Relaxed structures from a DFT study of interstitial W in ZrO2 (P21/c)

They can include metastable forms and reference structures, such as a clean host or a free molecule. Learned potentials proposed many of the starting structures, and made any amorphous part.

A periodic cell (O48WZr24, charge -2), relaxed in r2SCAN with forces of up to 0.37 eV/Å left:
73
Lattice="6.0144 -5.2253 -5.2696 6.0144 5.2253 -5.2696 3.4302 0 10.5104" pbc="T T T"
O 8.497 0.773 -7.032
Zr 10.27 -0.238 -6.809
Zr 7.384 -2.806 -6.376
Zr 7.429 2.398 -6.442
O 9.131 -1.77 -6.054
O 10.95 1.258 -5.369
O 6.581 3.883 -5.279
O 6.355 -1.179 -5.174
O 11.441 -1.255 -5.139
O 8.188 1.733 -4.46
O 8.105 -3.467 -4.442
Zr 9.825 -2.397 -4.158
Zr 9.891 2.836 -4.172
Zr 12.079 0.183 -3.739
Zr 6.955 0.287 -3.745
O 8.687 -0.856 -3.441
O 5.222 -3.911 -2.808
O 10.583 1.332 -2.726
O 5.414 1.397 -2.743
O 5.882 -1.327 -2.494
O 11.024 -1.334 -2.531
O 5.862 3.894 -2.494
O 7.635 -4.349 -1.826
O 2.532 0.882 -1.805
O 7.715 0.892 -1.803
Zr 4.281 -0.162 -1.544
Zr 9.425 -0.221 -1.53
O 12.881 0.784 -1.523
Zr 6.489 -2.828 -1.106
Zr 6.502 2.407 -1.112
O 3.215 -1.797 -0.906
O 8.206 -1.759 -0.842
O 8.231 3.497 -0.848
O 4.928 1.283 -0.115
O 10.005 1.288 -0.138
O 10.503 -1.284 0.067
O 5.446 -1.246 0.12
W 13.543 0.52 0.648
O 7.235 1.788 0.84
O 7.21 -3.447 0.881
O 12.125 2.129 1.032
Zr 8.976 -2.402 1.084
Zr 9.014 2.856 1.068
Zr 0.853 0.178 1.486
Zr 6.089 0.222 1.524
Zr 11.083 0.199 1.539
O 7.833 4.419 1.746
O 2.67 -0.889 1.787
O 7.842 -0.813 1.759
O 12.788 -0.998 1.901
O 9.68 -3.877 2.458
O 4.489 1.354 2.502
O 9.532 1.404 2.546
O 10.254 3.865 2.609
O 4.989 -1.357 2.728
O 10.068 -1.371 2.744
O 6.745 0.761 3.477
Zr 3.391 -0.206 3.687
Zr 8.572 -0.164 3.73
Zr 8.678 4.946 3.663
Zr 5.674 2.399 4.138
Zr 5.65 -2.798 4.237
O 7.519 3.243 4.187
O 7.404 -1.725 4.409
O 9.246 -3.839 5.057
O 4.033 1.29 5.112
O 9.268 1.293 5.141
O 4.525 -1.191 5.296
O 6.377 1.839 6.042
Zr 8.204 2.964 6.2
Zr 8.158 -2.221 6.353
Zr 5.241 0.278 6.728
O 7.033 -0.643 7.017

A periodic cell (O96WZr48, charge -2), relaxed in r2SCAN with forces of up to 0.26 eV/Å left:
145
Lattice="-4.2916 10.4506 -5.2504 -4.2916 -10.4506 -5.2504 -6.8758 0 10.5295" pbc="T T T"
Zr -7.761 0.174 -9.037
O -8.775 -1.34 -7.749
O -6.909 -4.325 -7.058
O -6.978 0.873 -7.093
Zr -10.383 -0.239 -6.763
Zr -8.128 -2.815 -6.372
Zr -8.108 2.391 -6.354
O -6.379 -1.727 -6.07
O -6.356 3.431 -6.07
O -4.511 -9.079 -5.444
O -4.554 -3.913 -5.368
O -9.692 1.286 -5.354
O -4.544 1.253 -5.352
O -4.491 6.446 -5.38
O -9.219 -1.247 -5.135
O -7.399 -3.41 -4.41
O -7.359 1.749 -4.42
Zr -5.564 8.166 -4.293
Zr -5.622 -7.447 -4.15
Zr -10.787 -2.393 -4.14
Zr -5.635 -2.383 -4.149
Zr -5.605 2.815 -4.123
Zr -8.554 -4.971 -3.715
Zr -3.383 -4.996 -3.728
Zr -8.549 0.227 -3.72
Zr -3.388 0.183 -3.709
Zr -8.516 5.477 -3.744
Zr -3.394 5.455 -3.725
O -11.919 -0.826 -3.472
O -6.786 4.371 -3.467
O -6.774 -5.896 -3.435
O -6.794 -0.839 -3.443
O -5.114 -9.159 -2.804
O -10.137 -3.869 -2.723
O -4.952 -3.851 -2.73
O -4.905 1.334 -2.701
O -10.114 1.356 -2.732
O -4.939 6.587 -2.745
O -4.471 -6.574 -2.492
O -9.625 -1.338 -2.506
O -4.463 -1.332 -2.51
O -9.63 3.884 -2.509
O -4.475 3.872 -2.495
O -2.694 -4.477 -1.774
O -7.823 -4.344 -1.754
O -12.934 0.842 -1.801
O -7.799 0.871 -1.796
O -7.796 6.097 -1.81
Zr -6.064 -5.408 -1.505
Zr -11.206 -0.22 -1.515
Zr -6.056 -0.222 -1.507
O -2.593 0.778 -1.519
Zr -6.043 5.033 -1.541
Zr -9 -2.818 -1.082
Zr -3.784 -2.835 -1.106
O -1.936 -2.009 -1.066
Zr -8.968 2.405 -1.09
Zr -8.979 7.617 -1.101
Zr -3.82 2.412 -0.999
O -12.298 -1.824 -0.872
O -7.215 -6.977 -0.846
O -7.274 -1.739 -0.819
O -7.25 3.499 -0.833
O -2.09 3.538 -0.826
O -7.255 8.679 -0.786
O -10.542 -3.982 -0.096
O -5.414 -3.957 -0.102
O -10.551 1.266 -0.102
O -5.488 1.277 -0.114
O -10.554 6.494 -0.111
O -5.409 6.532 -0.117
O -10.063 -6.504 0.121
O -4.896 -6.482 0.121
O -10.058 -1.258 0.144
O -4.975 -1.299 0.095
O -10.067 3.958 0.125
O -4.955 4.033 0.095
W -1.956 0.516 0.652
O -8.225 -8.659 0.842
O -13.328 -3.536 0.816
O -3.071 -3.441 0.799
O -13.378 1.746 0.815
O -8.245 1.77 0.846
O -8.243 6.97 0.85
O -8.25 -3.46 0.854
Zr -6.473 -7.609 1.1
Zr -11.651 -2.395 1.109
Zr -6.51 -2.401 1.106
O -3.368 2.124 1.057
Zr -11.663 2.815 1.11
Zr -6.475 2.843 1.103
Zr -9.409 -5.013 1.533
Zr -9.411 0.23 1.544
Zr -9.405 5.418 1.537
Zr -4.418 0.203 1.572
O -7.656 -6.067 1.791
O -12.832 -0.905 1.822
O -7.675 -0.837 1.807
O -12.812 4.361 1.811
O -7.664 4.351 1.807
O -2.69 -0.981 1.925
O -10.969 -3.875 2.529
O -5.827 -3.893 2.51
O -11.002 1.341 2.533
O -10.993 6.528 2.516
O -5.964 1.414 2.588
O -10.387 9.025 2.646
O -10.485 -6.571 2.735
O -5.321 3.913 2.736
O -5.422 -1.384 2.766
O -10.505 -1.343 2.769
O -10.498 3.856 2.767
O -8.663 -4.369 3.474
O -8.707 0.837 3.507
O -3.586 0.808 3.53
O -8.642 6.019 3.451
Zr -12.053 -5.416 3.732
Zr -6.909 -5.441 3.724
Zr -12.105 -0.213 3.723
Zr -6.908 4.984 3.74
Zr -6.938 -0.206 3.756
Zr -12.078 4.992 3.759
Zr -4.681 2.399 4.141
Zr -9.801 7.575 4.127
Zr -9.811 -8.052 4.15
Zr -9.84 -2.824 4.168
Zr -9.854 2.389 4.192
O -8.066 -6.984 4.415
O -8.1 -1.769 4.436
O -8.098 3.444 4.453
O -6.261 1.266 5.166
O -10.854 -6.413 5.339
O -5.772 -1.262 5.342
O -10.641 9.082 5.268
O -10.923 -1.246 5.397
O -10.927 3.935 5.405
O -9.096 -3.463 6.115
O -9.113 1.76 6.172
Zr -7.329 -2.408 6.354
Zr -7.348 2.823 6.379
Zr -5.088 0.222 6.751
O -8.5 -0.834 7.019
O -8.519 4.363 7.081
O -6.647 1.336 7.753
Zr -7.659 -0.299 8.938

A periodic cell (O48WZr24, charge -2), relaxed in r2SCAN with forces of up to 0.34 eV/Å left:
73
Lattice="6.0144 -5.2253 -5.2696 6.0144 5.2253 -5.2696 3.4302 0 10.5104" pbc="T T T"
O 8.636 0.907 -7.189
Zr 10.43 -0.236 -6.829
Zr 7.407 2.332 -6.425
Zr 7.325 -2.796 -6.32
O 8.834 -1.354 -5.891
O 11.011 1.275 -5.343
O 6.356 3.933 -5.269
O 6.191 -1.27 -5.116
O 11.597 -1.21 -5.109
O 8.133 1.714 -4.454
O 8.07 -3.393 -4.381
Zr 9.845 -2.353 -4.288
Zr 9.877 2.789 -4.16
Zr 6.967 0.188 -3.72
Zr 12.111 0.223 -3.724
O 8.658 -0.867 -3.377
O 5.407 -3.908 -2.758
O 5.294 1.244 -2.793
O 10.514 1.336 -2.732
O 6.124 3.93 -2.695
O 5.889 -1.42 -2.523
O 11.015 -1.318 -2.522
O 12.898 0.902 -1.854
O 7.735 -4.372 -1.833
O 7.666 0.872 -1.828
O 2.412 0.603 -1.708
W 3.775 2.404 -1.742
Zr 4.292 -0.401 -1.529
Zr 9.408 -0.231 -1.537
Zr 6.562 -2.883 -1.111
Zr 6.47 2.48 -1.141
O 8.292 3.506 -0.851
O 3.149 -1.894 -0.823
O 8.251 -1.745 -0.801
O 4.828 1.19 -0.203
O 10.093 1.253 -0.128
O 5.453 -1.311 0.112
O 10.587 -1.298 0.109
O 12.464 1.611 0.75
O 7.322 -3.522 0.796
O 7.243 1.724 0.757
Zr 8.999 2.817 1.049
Zr 9.012 -2.409 1.1
Zr 0.97 0.201 1.454
Zr 6.079 0.223 1.489
Zr 11.24 0.174 1.54
O 2.771 -0.824 1.728
O 7.767 -0.912 1.798
O 7.825 4.311 1.811
O 12.822 -1.209 1.985
O 9.651 -3.917 2.467
O 4.534 1.345 2.494
O 9.665 1.294 2.459
O 5.027 -1.367 2.739
O 10.064 -1.329 2.723
O 10.147 3.801 2.665
O 6.876 0.922 3.347
Zr 3.452 -0.213 3.699
Zr 8.532 -0.241 3.712
Zr 8.62 4.984 3.682
Zr 5.654 -2.867 4.15
Zr 5.648 2.388 4.12
O 7.346 -1.741 4.447
O 7.347 3.562 4.468
O 9.159 -4.02 5.147
O 9.278 1.242 5.072
O 4.091 1.272 5.124
O 4.589 -1.275 5.361
O 6.509 1.581 5.906
Zr 8.151 -2.455 6.349
Zr 8.217 2.789 6.262
Zr 5.251 0.203 6.786
O 6.934 -0.98 7.082

A periodic cell (O48WZr24, charge -1, atomic moments summing to 0.9 μB), relaxed in r2SCAN with forces of up to 0.27 eV/Å left:
73
Lattice="6.0144 -5.2253 -5.2696 6.0144 5.2253 -5.2696 3.4302 0 10.5104" pbc="T T T"
O 8.592 0.901 -7.086
Zr 10.302 -0.202 -6.812
Zr 7.39 -2.794 -6.361
Zr 7.378 2.414 -6.39
O 9.088 -1.733 -6.099
O 10.886 1.307 -5.423
O 11.375 -1.254 -5.186
O 6.32 -1.23 -5.152
O 6.292 3.984 -5.135
O 8.116 1.796 -4.452
O 8.096 -3.438 -4.386
Zr 9.856 -2.381 -4.175
Zr 6.962 0.246 -3.75
Zr 11.944 0.229 -3.717
O 8.703 -0.809 -3.496
O 5.357 1.367 -2.771
O 5.451 -3.875 -2.74
O 10.413 1.407 -2.74
O 5.852 -1.333 -2.547
O 10.951 -1.344 -2.527
O 5.886 3.911 -2.524
O 7.641 0.821 -1.808
O 12.806 0.769 -1.801
O 2.456 0.891 -1.845
Zr 4.252 -0.177 -1.591
O 7.777 -4.395 -1.546
Zr 9.434 -0.156 -1.538
Zr 14.578 -0.224 -1.522
Zr 6.5 -2.769 -1.073
Zr 6.54 2.424 -1.119
O 8.334 3.361 -0.991
O 3.082 -1.704 -0.86
O 8.253 -1.712 -0.854
O 4.905 1.31 -0.162
O 10.141 1.3 -0.142
O 5.402 -1.181 0.007
O 10.631 -1.179 0.069
W 8.401 -4.746 0.566
O 12.503 1.727 0.767
O 7.255 1.838 0.781
O 6.997 -3.121 1.013
Zr 3.877 -2.361 1.044
Zr 9.098 2.938 0.952
Zr 9.007 -2.212 1.074
Zr 6.122 0.286 1.444
Zr 0.938 0.196 1.531
Zr 11.266 0.284 1.485
O 7.914 -0.64 1.741
O 2.693 -0.82 1.752
O 12.995 -0.849 1.79
O 7.672 4.272 1.848
O 9.453 -3.952 2.344
O 4.559 1.369 2.452
O 9.726 1.388 2.496
O 5.135 -1.373 2.586
O 10.183 -1.358 2.731
O 10.141 3.908 2.737
O 6.833 0.875 3.44
Zr 3.596 -0.261 3.608
Zr 8.588 -0.157 3.696
Zr 5.723 -2.821 4.065
Zr 5.682 2.427 4.131
O 7.524 -1.798 4.329
O 7.427 3.462 4.43
O 9.261 -3.958 5.106
O 9.232 1.3 5.121
O 4.116 1.38 5.062
O 4.881 -1.345 5.224
O 6.388 1.776 6.061
Zr 8.172 -2.368 6.325
Zr 8.116 2.827 6.353
Zr 5.153 0.182 6.708
O 6.968 -0.873 7.018

A periodic cell (O48WZr24, charge +6), relaxed in HSE06 with forces of up to 0.20 eV/Å left:
73
Lattice="6.0144 -5.2253 -5.2696 6.0144 5.2253 -5.2696 3.4302 0 10.5104" pbc="T T T"
O 8.457 0.851 -7.023
Zr 10.11 -0.279 -6.706
O 9.008 -1.862 -6.052
O 10.958 1.176 -5.317
O 6.817 4.391 -5.282
O 11.359 -1.406 -5.179
O 6.243 -1.177 -5.235
O 7.991 -3.643 -4.453
O 8.193 1.86 -4.5
Zr 9.882 -2.377 -4.105
Zr 10.025 2.649 -4.145
Zr 7.09 0.278 -3.845
Zr 12.12 0.144 -3.735
O 8.743 -0.853 -3.528
Zr 6.479 -4.921 -3.439
O 6.047 -1.438 -2.682
O 5.422 1.344 -2.747
O 10.547 1.302 -2.726
O 5.14 -3.79 -2.6
O 11.015 -1.355 -2.525
O 5.763 3.88 -2.535
O 7.643 -4.411 -1.876
O 7.676 0.824 -1.876
O 12.841 0.867 -1.852
Zr 4.708 -0.307 -1.845
O 2.405 0.769 -1.683
Zr 14.547 -0.143 -1.604
Zr 9.426 -0.224 -1.52
Zr 6.655 2.464 -1.163
Zr 6.575 -2.856 -1.022
O 8.278 3.483 -0.93
O 8.295 -1.792 -0.843
O 3.194 -1.583 -0.828
O 10.038 1.264 -0.132
O 5.53 -1.371 0.048
W 2.585 0 -0.005
O 4.367 0.831 0
O 10.593 -1.265 0.091
O 7.077 1.728 0.699
O 7.3 -3.543 0.804
O 12.335 1.791 0.802
Zr 8.99 -2.387 1.07
Zr 8.961 2.787 1.073
Zr 11.204 0.223 1.479
Zr 6.085 0.141 1.563
O 2.765 -0.772 1.672
O 7.79 -0.869 1.811
O 12.955 -0.825 1.835
O 7.807 4.305 1.804
O 9.681 -3.869 2.508
O 4.489 1.362 2.541
O 9.615 1.354 2.485
O 4.935 -1.359 2.72
O 10.085 -1.304 2.685
O 10.127 3.862 2.687
O 6.809 0.918 3.425
Zr 3.468 -0.148 3.748
Zr 8.511 -0.145 3.695
Zr 10.605 -2.652 4.104
Zr 10.748 2.376 4.064
Zr 5.626 -2.84 4.158
Zr 5.655 2.436 4.156
O 7.316 -1.684 4.425
O 7.538 3.495 4.529
O 4.11 1.266 5.139
O 9.271 1.404 5.139
O 9.085 -3.856 5.18
O 4.492 -1.268 5.359
O 6.339 1.741 6.159
Zr 8.042 -2.371 6.251
Zr 7.962 2.759 6.391
Zr 5.134 0.147 6.75
O 6.973 -0.817 7.104

A periodic cell (O48WZr24, charge -1, net moment 1 μB), relaxed in HSE06 with forces of up to 0.23 eV/Å left:
73
Lattice="6.0144 -5.2253 -5.2696 6.0144 5.2253 -5.2696 3.4302 0 10.5104" pbc="T T T"
O 8.502 0.896 -7.081
Zr 10.23 -0.202 -6.764
Zr 7.34 -2.855 -6.307
Zr 7.336 2.415 -6.349
O 9.06 -1.721 -6.044
O 10.957 1.264 -5.369
O 6.249 -1.256 -5.223
O 11.43 -1.235 -5.148
O 6.076 3.871 -5.127
O 8.145 1.784 -4.507
O 8.031 -3.3 -4.279
Zr 9.872 -2.314 -4.138
Zr 7.003 0.242 -3.836
Zr 6.73 -5.078 -3.697
Zr 12.094 0.24 -3.736
O 8.751 -0.742 -3.493
O 5.447 1.339 -2.836
O 5.228 -3.849 -2.699
O 6.001 -1.423 -2.674
O 10.562 1.372 -2.739
O 10.997 -1.329 -2.516
O 5.72 3.843 -2.468
O 7.641 -4.44 -1.815
Zr 4.503 -0.25 -1.756
O 2.706 0.924 -1.787
O 7.672 0.858 -1.838
O 12.86 0.885 -1.838
Zr 9.41 -0.204 -1.541
Zr 14.559 -0.235 -1.53
Zr 6.532 -2.86 -1.151
Zr 6.503 2.388 -1.108
O 8.318 -1.807 -0.889
O 3.096 -1.657 -0.826
O 8.219 3.464 -0.823
O 4.852 1.307 -0.156
O 10.055 1.263 -0.134
O 5.662 -1.34 -0.023
O 10.555 -1.27 0.113
W 2.958 0.214 0.214
O 7.295 -3.526 0.788
O 7.198 1.737 0.785
O 12.373 1.73 0.78
Zr 3.937 -2.331 1.019
Zr 8.983 -2.397 1.084
Zr 8.935 2.808 1.089
Zr 5.96 0.173 1.477
Zr 11.198 0.219 1.514
O 2.481 -0.984 1.841
O 7.774 -0.902 1.774
O 12.906 -0.877 1.818
O 7.805 4.333 1.83
O 9.701 -3.918 2.537
O 9.623 1.347 2.478
O 4.463 1.385 2.546
O 10.1 -1.37 2.714
O 4.95 -1.324 2.74
O 10.138 3.882 2.751
O 6.794 0.87 3.397
Zr 3.365 -0.224 3.729
Zr 8.517 -0.228 3.669
Zr 5.613 2.37 4.143
Zr 5.628 -2.843 4.154
O 7.334 -1.733 4.414
O 7.292 3.483 4.433
O 9.089 -3.931 5.144
O 9.222 1.254 5.083
O 4.051 1.225 5.157
O 4.509 -1.282 5.385
O 6.359 1.683 6.051
Zr 8.14 -2.425 6.298
Zr 8.035 2.808 6.354
Zr 5.191 0.175 6.791
O 6.951 -0.903 7.021

A periodic cell (O48WZr24, charge -2), relaxed in HSE06 with forces of up to 0.16 eV/Å left:
73
Lattice="6.0144 -5.2253 -5.2696 6.0144 5.2253 -5.2696 3.4302 0 10.5104" pbc="T T T"
O 8.502 0.896 -7.1
Zr 10.219 -0.208 -6.76
Zr 7.333 2.407 -6.356
Zr 7.348 -2.849 -6.326
O 9.059 -1.719 -6.051
O 10.962 1.251 -5.373
O 6.251 -1.256 -5.219
O 11.423 -1.251 -5.137
O 6.084 3.871 -5.14
O 8.162 1.704 -4.556
O 8.009 -3.292 -4.325
Zr 9.869 -2.351 -4.119
Zr 6.994 0.231 -3.827
Zr 6.715 -5.069 -3.713
Zr 12.083 0.228 -3.728
O 8.73 -0.777 -3.476
O 5.443 1.347 -2.82
O 5.206 -3.833 -2.699
O 5.973 -1.406 -2.664
O 10.553 1.36 -2.73
O 11.002 -1.28 -2.498
O 5.703 3.859 -2.462
O 7.625 -4.394 -1.887
O 7.681 0.87 -1.851
O 12.868 0.898 -1.846
Zr 4.471 -0.234 -1.72
O 2.666 0.903 -1.714
Zr 9.411 -0.208 -1.544
Zr 14.552 -0.23 -1.538
Zr 6.511 -2.846 -1.15
Zr 6.543 2.418 -1.102
O 8.31 -1.811 -0.89
O 3.101 -1.679 -0.812
O 8.228 3.493 -0.837
O 4.824 1.301 -0.134
O 10.057 1.259 -0.134
O 5.654 -1.32 -0.035
O 10.549 -1.265 0.12
W 2.992 0.152 0.35
O 7.282 -3.529 0.774
O 7.21 1.738 0.764
O 12.388 1.718 0.781
Zr 3.928 -2.363 1.019
Zr 8.944 2.843 1.045
Zr 8.98 -2.418 1.073
Zr 5.94 0.181 1.495
Zr 11.194 0.228 1.513
O 2.35 -1.165 1.823
O 7.78 -0.907 1.772
O 12.902 -0.88 1.816
O 7.794 4.327 1.838
O 9.695 -3.918 2.534
O 9.631 1.362 2.472
O 4.611 1.515 2.641
O 5.015 -1.366 2.73
O 10.11 -1.374 2.712
O 10.134 3.895 2.749
Zr 3.366 -0.136 3.438
O 6.832 0.87 3.43
Zr 8.512 -0.227 3.661
Zr 5.617 -2.831 4.16
Zr 5.628 2.395 4.203
O 7.349 -1.742 4.419
O 7.302 3.506 4.454
O 9.102 -3.939 5.136
O 9.219 1.259 5.089
O 4.059 1.231 5.172
O 4.563 -1.312 5.395
O 6.376 1.685 6.097
Zr 8.133 -2.411 6.302
Zr 8.052 2.813 6.368
Zr 5.166 0.16 6.76
O 6.944 -0.895 7.034

A periodic cell (O48WZr24, charge +6), relaxed in DD-RSH-CAM with forces of up to 0.12 eV/Å left:
73
Lattice="6.0144 -5.2253 -5.2696 6.0144 5.2253 -5.2696 3.4302 0 10.5104" pbc="T T T"
O 8.477 0.87 -7.057
Zr 10.107 -0.283 -6.71
O 8.986 -1.832 -6.018
O 10.971 1.179 -5.322
O 6.826 4.407 -5.28
O 11.345 -1.411 -5.175
O 6.23 -1.18 -5.23
O 7.997 -3.649 -4.462
O 8.215 1.83 -4.534
Zr 9.876 -2.368 -4.098
Zr 10.027 2.644 -4.144
Zr 7.093 0.282 -3.841
Zr 12.126 0.146 -3.737
O 8.724 -0.872 -3.495
Zr 6.494 -4.918 -3.435
O 6.034 -1.432 -2.673
O 5.428 1.335 -2.743
O 10.567 1.3 -2.735
O 5.152 -3.796 -2.61
O 11.003 -1.352 -2.516
O 5.757 3.888 -2.538
O 7.657 -4.388 -1.894
O 7.715 0.874 -1.915
O 12.863 0.892 -1.883
Zr 4.694 -0.31 -1.849
O 2.406 0.774 -1.68
Zr 14.547 -0.142 -1.606
Zr 9.425 -0.223 -1.519
Zr 6.663 2.471 -1.168
Zr 6.578 -2.853 -1.013
O 8.259 3.516 -0.901
O 8.273 -1.756 -0.811
O 3.188 -1.577 -0.819
O 10.05 1.269 -0.141
W 2.585 0 -0.005
O 4.358 0.815 -0.002
O 5.52 -1.383 0.06
O 10.581 -1.27 0.1
O 7.081 1.701 0.666
O 7.323 -3.571 0.777
O 12.358 1.754 0.77
Zr 8.987 -2.384 1.074
Zr 8.96 2.789 1.078
Zr 11.206 0.221 1.478
Zr 6.083 0.14 1.566
O 2.764 -0.777 1.668
O 7.768 -0.894 1.842
O 7.786 4.274 1.835
O 12.916 -0.875 1.874
O 9.691 -3.872 2.498
O 9.628 1.35 2.475
O 4.501 1.361 2.533
O 4.925 -1.355 2.731
O 10.064 -1.302 2.694
O 10.115 3.863 2.695
O 6.83 0.949 3.394
Zr 3.467 -0.147 3.744
Zr 8.505 -0.148 3.696
Zr 10.603 -2.646 4.103
Zr 10.754 2.367 4.058
Zr 5.629 -2.843 4.155
Zr 5.656 2.434 4.151
O 7.293 -1.656 4.452
O 7.534 3.522 4.562
O 4.125 1.264 5.125
O 9.285 1.409 5.134
O 9.095 -3.844 5.168
O 4.477 -1.266 5.373
O 6.357 1.708 6.13
Zr 8.038 -2.374 6.242
Zr 7.953 2.752 6.397
Zr 5.134 0.145 6.753
O 6.959 -0.839 7.122

A periodic cell (O48WZr24, charge -1, net moment 1 μB), relaxed in DD-RSH-CAM with forces of up to 0.30 eV/Å left:
73
Lattice="6.0144 -5.2253 -5.2696 6.0144 5.2253 -5.2696 3.4302 0 10.5104" pbc="T T T"
O 8.516 0.914 -7.106
Zr 10.225 -0.202 -6.763
Zr 7.346 2.413 -6.35
Zr 7.343 -2.847 -6.313
O 9.052 -1.699 -6.028
O 10.973 1.265 -5.379
O 6.238 -1.259 -5.217
O 11.414 -1.239 -5.134
O 6.058 3.871 -5.116
O 8.156 1.767 -4.524
O 8.04 -3.302 -4.309
Zr 9.865 -2.308 -4.133
Zr 7.005 0.245 -3.836
Zr 12.102 0.242 -3.737
O 8.733 -0.763 -3.467
O 5.451 1.333 -2.843
O 10.583 1.372 -2.751
O 5.24 -3.856 -2.708
O 5.991 -1.423 -2.669
O 10.978 -1.326 -2.504
O 5.711 3.846 -2.46
O 7.689 0.889 -1.865
O 12.882 0.91 -1.865
O 7.658 -4.417 -1.841
Zr 4.494 -0.257 -1.765
O 2.71 0.936 -1.788
Zr 9.405 -0.204 -1.539
Zr 14.556 -0.238 -1.527
Zr 6.532 -2.857 -1.152
Zr 6.506 2.382 -1.107
O 8.3 -1.779 -0.861
O 3.097 -1.657 -0.812
O 8.199 3.491 -0.797
O 4.866 1.302 -0.163
O 10.071 1.267 -0.148
O 5.654 -1.351 -0.011
O 10.538 -1.269 0.128
W 2.947 0.206 0.218
O 7.312 -3.553 0.762
O 7.216 1.712 0.758
O 12.391 1.704 0.753
Zr 3.936 -2.331 1.017
Zr 8.976 -2.394 1.084
Zr 8.93 2.808 1.091
Zr 5.961 0.173 1.476
Zr 11.204 0.222 1.512
Zr 0.729 0.146 1.573
O 7.756 -0.924 1.799
O 12.892 -0.9 1.843
O 2.48 -0.997 1.863
O 7.787 4.305 1.857
O 9.72 -3.92 2.523
O 9.639 1.345 2.466
O 4.475 1.385 2.534
O 10.082 -1.367 2.727
O 4.936 -1.317 2.75
O 10.124 3.883 2.761
O 6.808 0.895 3.373
Zr 3.357 -0.224 3.734
Zr 8.509 -0.229 3.67
Zr 5.636 -2.845 4.149
Zr 5.616 2.367 4.14
O 7.319 -1.709 4.438
O 7.271 3.509 4.463
O 9.101 -3.924 5.131
O 4.067 1.23 5.144
O 9.24 1.253 5.07
O 4.493 -1.285 5.399
O 6.376 1.659 6.032
Zr 8.14 -2.428 6.297
Zr 8.027 2.811 6.357
Zr 5.196 0.173 6.786
O 6.934 -0.923 7.038

A periodic cell (O48WZr24, charge -2), relaxed in DD-RSH-CAM with forces of up to 0.19 eV/Å left:
73
Lattice="6.0144 -5.2253 -5.2696 6.0144 5.2253 -5.2696 3.4302 0 10.5104" pbc="T T T"
O 8.516 0.915 -7.124
Zr 10.216 -0.206 -6.762
Zr 7.339 2.404 -6.356
Zr 7.349 -2.837 -6.333
O 9.051 -1.695 -6.037
O 10.974 1.252 -5.382
O 6.24 -1.258 -5.209
O 11.411 -1.251 -5.128
O 6.068 3.873 -5.133
O 8.17 1.689 -4.57
O 8.022 -3.294 -4.351
Zr 9.865 -2.341 -4.12
Zr 6.995 0.234 -3.826
Zr 6.721 -5.071 -3.718
Zr 12.091 0.232 -3.73
O 8.712 -0.795 -3.453
O 5.445 1.341 -2.824
O 5.216 -3.835 -2.71
O 5.959 -1.401 -2.655
O 10.573 1.358 -2.74
O 10.985 -1.275 -2.489
O 5.696 3.863 -2.457
O 7.632 -4.377 -1.912
O 7.695 0.895 -1.876
O 12.888 0.92 -1.871
Zr 4.458 -0.236 -1.719
O 2.664 0.914 -1.708
Zr 9.407 -0.208 -1.544
Zr 14.548 -0.233 -1.536
Zr 6.511 -2.842 -1.15
Zr 6.551 2.415 -1.102
O 8.295 -1.787 -0.866
O 3.098 -1.677 -0.793
O 8.218 3.508 -0.82
O 4.832 1.299 -0.136
O 10.072 1.257 -0.147
O 5.644 -1.331 -0.024
O 10.534 -1.268 0.131
W 2.989 0.149 0.359
O 7.221 1.718 0.74
O 7.296 -3.55 0.751
O 12.407 1.69 0.753
Zr 3.925 -2.369 1.02
Zr 8.942 2.843 1.044
Zr 8.974 -2.417 1.073
Zr 5.941 0.178 1.496
Zr 11.2 0.23 1.509
O 2.343 -1.176 1.832
O 7.764 -0.927 1.793
O 12.888 -0.903 1.841
O 7.78 4.304 1.859
O 9.711 -3.918 2.522
O 9.648 1.359 2.46
O 4.623 1.519 2.632
O 5.003 -1.36 2.741
O 10.095 -1.37 2.723
O 10.12 3.897 2.764
Zr 3.36 -0.126 3.422
O 6.845 0.891 3.408
Zr 8.504 -0.23 3.661
Zr 5.622 -2.833 4.157
Zr 5.63 2.391 4.203
O 7.334 -1.72 4.443
O 7.281 3.532 4.483
O 9.121 -3.934 5.123
O 9.235 1.256 5.076
O 4.078 1.234 5.164
O 4.56 -1.328 5.425
O 6.395 1.66 6.079
Zr 8.131 -2.412 6.302
Zr 8.045 2.814 6.371
Zr 5.169 0.156 6.759
O 6.93 -0.914 7.057
